Simulation summary

Within PET-OMat-S (machine-learned potential), Be2MgSe4Zn in No. 111 is found to have a bulk modulus of 60 GPa.
AlMgPt2 in No. 123 was studied in DFT-PBEsol, where its bulk modulus equals 159 GPa.
Within PET-MAD-S 1.6+D3(BJ) (machine-learned potential), Al2Ga2Se5Te in No. 1 is found to have a bulk modulus of 34 GPa.
Au3CuSb4Sn4 in No. 215 was studied in hybrid DFT (HSE06), where its bulk modulus equals 72 GPa.
Within DFT-PBEsol, Au2Cr in No. 69 is found to have a bulk modulus of 152 GPa.
Within DFT-PBEsol, MgMo2Si2 in No. 127 is found to have a bulk modulus of 183 GPa.
Ga6N5P in No. 157 was studied in PET-MAD-S 1.6+D3(BJ) (machine-learned potential), where its bulk modulus equals 167 GPa.
Within MACE-MPA-0 (machine-learned potential), AlKO4Si in No. 82 is found to have a bulk modulus of 54 GPa. Measurements on AlKO4Si (P63) find a bulk modulus of 58.6 GPa (powder, synchrotron X-ray diffraction to 6.1 GPa at room temperature).
Within SevenNet-0 (machine-learned potential), As2AuBa2Li in No. 187 is found to have a bulk modulus of 42 GPa.
Within rigid-ion Morse (force field), SrZrSi2O7 in C2 is found to have a bulk modulus of 147 GPa.
LiBSiS4 in I-4 was studied in DFT-PBEsol, where its bulk modulus equals 48 GPa.
Within hybrid DFT (HSE06), MgYPd2 in P4/mmm is found to have a bulk modulus of 90 GPa.
Within DFT-PBEsol, C2N2TaZr3 in No. 65 is found to have a bulk modulus of 279 GPa.
CsI2Rb in No. 123 was studied in DFT-PBEsol, where its bulk modulus equals 13 GPa.
Si5GeP8 in Cc was studied in PET-MAD-S 1.6 (machine-learned potential), where its bulk modulus equals 63 GPa.
Within MACE-MPA-0 (machine-learned potential), Ir4Ni in Immm is found to have a bulk modulus of 372 GPa.
Cr2GaB in P63/mmc was studied in hybrid DFT (HSE06), where its bulk modulus equals 202 GPa.
Y2RuCoZn in Imm2 was studied in DFT-PBEsol, where its bulk modulus equals 108 GPa.
Within HISS, Ag6AsO8Sb in No. 195 is found to have a bulk modulus of 77 GPa.
Within rev-vdW-DF2, S2Sb2Se in No. 160 is found to have a bulk modulus of 37 GPa.
Within PET-OMat-S (machine-learned potential), AsBr2Cd4Sb in No. 82 is found to have a bulk modulus of 24 GPa.
CaNaP in No. 189 was studied in DFT-PBEsol, where its bulk modulus equals 45 GPa.
Within DFT-PBEsol, AsIn2Sb in No. 166 is found to have a bulk modulus of 63 GPa.
Within DFT-PBEsol, Nb4V in No. 166 is found to have a bulk modulus of 183 GPa.